Simulation summary

Formula; Symmetry; Functional; Result; experiment
nickel(II) orthosilicate (Ni2SiO4); No. 62; HSE; volume per atom 10 Å³ per atom; volume = 10.10 Å³/atom (298 K, diffraction)
LaFe4Au3O12; No. 204; r2SCAN+U; "rigidity modulus 101 GPa; tensile modulus 259 GPa"; -
RbLiO; No. 129; HSE; theoretical band gap 1.8 eV; -
thorium monoselenide (ThSe); No. 109; r2SCAN+rVV10; net magnetic moment μ 0.0 μ_B/atom; -
TiPd2Zn; No. 225; r²SCAN; B0 169 GPa; -
Ni6Zn5Sb2; No. 166; r²SCAN; net magnetic moment μ 0.0 μ_B/atom; -
TlF2; No. 186; r²SCAN; net magnetic moment μ 0.0 μ_B/atom; -
Cd7PdCl12F6; No. 149; HSE06+D3; volume per atom 21 Å³ per atom; -
Hf11N12; No. 164; GGA-PBEsol; B0 257 GPa; -
Ti2Al5Ge; No. 65; r²SCAN; volume per atom 16 Å³ per atom; -
In32Te15S31Cl2; No. 8; r²SCAN; theoretical band gap 1.2 eV; -
LiBaCuS2; No. 70; r²SCAN; B0 59 GPa; -